Calculated properties

According to hybrid DFT (HSE06), substitutional silver on the magnesium site in ZnRh5Mg2B2 (P4/mbm, no. 127) (1 in 8) has a density of states within about 0.4 eV of the Fermi level of 0.252 states/eV per atom. According to DFT (r2SCAN), substitutional rhenium on the zinc site in chalcopyrite ZnGeAs2 (I-42d, no. 122) (1 in 8) has a calculated widest gap near the Fermi level of 0.343 eV and a calculated gap between filled and empty levels of 0.000 eV. In experiments on undoped ZnGeAs2 (I-42d), the band gap is 1.15 eV. According to DFT (PBEsol), a (101)-oriented Al4FeSc2Ge2 surface (I4/mmm, no. 139) (7.8 Å film) has a surface energy of 1.7 J/m². According to hybrid DFT (HSE06), substitutional phosphorus on the sulfur site in a sheet of NbS2H (1 in 18) (remark: doubtful) has an ionization potential of 7.1 eV. At the HSEsol level, substitutional bismuth on the germanium site (site 1 of 2) in Pt2Ge (P31m, no. 157) (1 in 18) shows a density of states within about 0.4 eV of the Fermi level of 0.135 states/eV per atom. According to sX-LDA, substitutional sulfur on the iodine site (site 2 of 4) in RaI4 (P-1, no. 2) (1 in 24) has a calculated widest gap near the Fermi level of 1.095 eV, a calculated gap between filled and empty levels of 0.800 eV, a net spin moment of the cell of 1 μB and a largest spin moment on one atom of 0.346 μB. At the DFT (PBEsol) level, PdCa2H4 (I4/mmm, no. 139) shows a lowest optical phonon at the zone centre (negative if imaginary) of 127.6 cm⁻¹. At the PET-OMat-S (machine-learned potential) level, NbTiSi (Ima2, no. 46) shows a transverse speed of sound in a polycrystal of 3.907 km/s and an elastic Debye temperature of 513.1 K. At the hybrid DFT (HSE06) level, a (010)-oriented ordered PbS0.25Se0.75 surface (C2/m, no. 12) (8.6 Å film) shows a calculated band gap of 1.8 eV. At the PET-OMat-S+D3(BJ) (machine-learned potential) level, Pb substituting for Y (site 2 of 3) in Y3Sc2InN6 (Cm) (1 in 6) shows a substitution energy of 5.8 eV. At the rev-vdW-DF2 level, the neutral tungsten vacancy (next to 3 S and 3 Se) in W2SSeTe2 (P3m1, no. 156) (24-atom cell) (remark: doubtful: the moment doesn't fit the electron count, so bands are partly filled on this k-mesh) shows a calculated gap between filled and empty levels of 0.000 eV. According to r2SCAN0, substitutional selenium on the sulfur site (site 6 of 6) in TiZrHfS6 (P3m1, no. 156) (1 in 24) has a calculated widest gap near the Fermi level of 2.078 eV and a calculated gap between filled and empty levels of 2.078 eV.